DFT results

[MACE-MPA-0 (machine-learned potential)] Au [Fm-3m], at 2 GPa: average volume per atom = 17.8 Å3/atom; vs measured: Au (Fm-3m) at ambient pressure: volume = 16.88 Å³/atom (293 K, diffraction)
[r2SCAN+rVV10] TaWMo2Se8 [Cm], +2.25% uniaxial strain along [010]: average volume per atom = 21.3 Å3/atom